CaCuAl6 intermetallic [P4/mmm] was studied in DFT-r2SCAN, where its V/N equals 18.7 Å^3/atom.
Within r2SCAN+rVV10+SOC, PbAs2S4 [R-3m] is found to have a V/N of 21.7 Å^3/atom. Measurements on PbAs2S4 (Pnma) find a volume of 23.16 Å³/atom (diffraction).
Within DFT-PBEsol, ordered Mg0.25Cd0.75Se [P-43m] is found to have a V/N of 27.7 Å^3/atom.
Au5Cd intermetallic [P-62m] was studied in DFT-PBEsol, where its V/N equals 17.3 Å^3/atom.